Simulation summary

[PET-OMAD-S+D3(BJ) (machine-learned potential)] HfZrS2Se2 (P-3m1): V/N = 21 Å³/atom
[DFT-PBE] La2NiAlO6 (C2/m): D_calc = 6.619 g/cc, average nearest-neighbor distance ⟨dNN⟩ = 2.005 angstrom, length of lattice vector a = 9.509 angstrom, b lattice parameter = 5.369 angstrom, c-axis length = 5.432 angstrom, conventional-cell β = 123.8 deg
[MS2] HfSiO4 (F-43m): V/N = 23 Å³/atom; vs experiment: HfSiO4 (I41/amd): volume = 10.73 Å³/atom (diffraction)
[GFN1-xTB (tight binding)] Ge2Si3 (R3m), +2.4% biaxial strain in the (0001) plane: V/N = 24 Å³/atom
[PET-MAD-S 1.6 (machine-learned potential)] post-perovskite NaMgF3, started as Cmcm: formation energy = -3.5 eV atom⁻¹; vs experiment: NaMgF3 (Pnma): formation enthalpy = -1702 kJ/mol, or -3.527 eV/atom (powder, 298 K, precipitation calorimetry)
[BLYP] Na (Im-3m): D(E) averaged from about 0.2 eV below to about 0.2 eV above EF = 0.421 states/eV per atom, mean carrier speed at the Fermi energy = 11.75 10⁵ m/s, Hill-averaged shear modulus GH = 3.81 GPa, Hill-averaged Young's modulus = 10.02 GPa, C11 = 11.31 GPa, C12 = 7.87 GPa; vs experiment: shear modulus = 2.1 GPa (Voigt-Reuss-Hill average of measured elastic constants), Young's modulus = 6.8 GPa (bcc, 298 K), C11 = 7 GPa (single crystal, 300 K), C12 = 6.2 GPa (single crystal, 298 K, adiabatic)
[DFT-PBEsol] Pb7S2Se5 (R-3m) (remark: doubtful): electron effective mass = 0.12 mₑ
[HSE06@PBE] GeSb2Se4, sheet: calculated minimum direct band gap = 0.769 eV
[DFT-PBEsol] Ti2TaCo3 (P4/mmm): D(E) averaged from about 0.2 eV below to about 0.2 eV above EF = 0.938 states/eV per atom
[DFT-PBEsol] Ge3C2S2 (P3), +2% biaxial strain in the (0001) plane: V/N = 20 Å³/atom
[DFT-PBE] Pb2ZrHfO6 (R3m), +1.6% uniaxial strain along [0001]: V/N = 15 Å³/atom
[r2SCAN+rVV10] AlB3N4 (Imm2), at 4 GPa: maximum first-shell N–neighbour separation r_max = 1.561 angstrom, change in cell volume = -7.904 %
[DFT-PBEsol] ordered HgS0.5Se0.5 (P3m1), -1% uniaxial strain along [0001] (remark: without LO-TO splitting): highest-frequency Γ mode without LO–TO splitting = 245 cm⁻¹
[DFT-PBE] orthorhombic NiGe, at 3 GPa: calculated energy band gap = 0.0 eV
[DFT-PBE] Ru6MoSi6 (P6/mmm): D_calc = 7.789 g/cc, average nearest-neighbor distance ⟨dNN⟩ = 2.427 angstrom, length of lattice vector a = 5.355 angstrom, c-axis length = 7.477 angstrom, mean bond length between the Ru site and its 10 nearest neighbours = 2.593 angstrom
[EAM (force field)] Fe5Ni3Pt2 (R-3m): V/N = 12 Å³/atom
[DFT-PBEsol] ZrWMo2N4 (P2/m), +2% biaxial strain in the (010) plane: D(E) averaged from about 0.2 eV below to about 0.2 eV above EF = 0.469 states/eV per atom, ΔE vs. the undeformed cell = 17.46 meV per atom, mean in-plane stress σ∥ (positive = tensile) = 13.35 GPa
[PBE0@PBE] Zr3GeO8 (Immm): calculated energy band gap = 4.6 eV
[DFT-PBE] GaAl2B2N5 (R3m), R3m order with 0% unlike pairs (remark: doubtful: it includes the strain energy of another functional's geometry): E − E(R3m order, 25% unlike pairs) = -8.579 meV per atom
[DFT-PBEsol] MgZnSiO4 (Imma), +2.4% uniaxial strain along [001], other dimensions held: ΔE vs. the undeformed cell = 4.572 meV per atom, longitudinal stress in uniaxial tension (+) or compression (−) = 6.586 GPa
[rSCAN] zinc-blende ZnS (F-43m), +2% uniaxial strain along [111], other dimensions held: calculated minimum direct band gap = 2.571 eV; vs experiment: unstrained ZnS (β, F-43m): band gap = 3.6 eV (0 K)
[optB88-vdW] TiO2 (P6222), +2% biaxial strain in the (10-10) plane, other dimensions held (remark: doubtful): hole conductivity effective mass (directional harmonic mean) = 1.713 mₑ; vs experiment: unstrained TiO2 (anatase, I41/amd): hole mass = 0.8 m_e
[DFT-PBEsol] ordered Ta0.5Nb0.5Se4 (P422): V/N = 23 Å³/atom
[PBE0@PBE] beta-KBiS2: calculated energy band gap = 2.7 eV; vs experiment: optical gap = 1.55 eV (at room temperature, by diffuse reflectance, on a powder)
[DFT-PBE] Ir2CoAl (P3m1) (remark: doubtful): net magnetization = 0.3 Bohr magnetons per atom
[DFT (LDA)] AlInGa6As8 (I-42m), +1% uniaxial strain along [100]: c-axis length = 22.61 angstrom, D_calc = 5.270 g/cc, average nearest-neighbor distance ⟨dNN⟩ = 2.448 angstrom, shortest Al–neighbor distance in the first coordination shell = 2.437 angstrom, maximum first-shell Al–neighbour separation r_max = 2.437 angstrom, mean transverse normal strain = -0.315 %
[SevenNet-0+D3(BJ) (machine-learned potential)] In4TeSeS2 (R3m): formation energy = -0.5 eV atom⁻¹
[DFT-PBEsol] RuSe2 (Pnnm), -1.6% uniaxial strain along [010]: min. optical phonon freq. at Γ (imag. as negative) = 125.7 cm⁻¹
[PBE+D3(BJ)] Mo3VS8 (Imm2): calculated energy band gap = 0.0 eV
[DFT (LDA)] SnGe7 (P3m1): formation energy = 0.0 eV atom⁻¹
[PBE+D3(BJ)] AgSbCl4 (C2/m): shortest Cl–neighbor distance in the first coordination shell = 2.638 angstrom, maximum first-shell Cl–neighbour separation r_max = 2.924 angstrom
[PBE+D3(BJ)] AlB7As8 (P-6m2): hole conductivity effective mass (directional harmonic mean) = 0.377 mₑ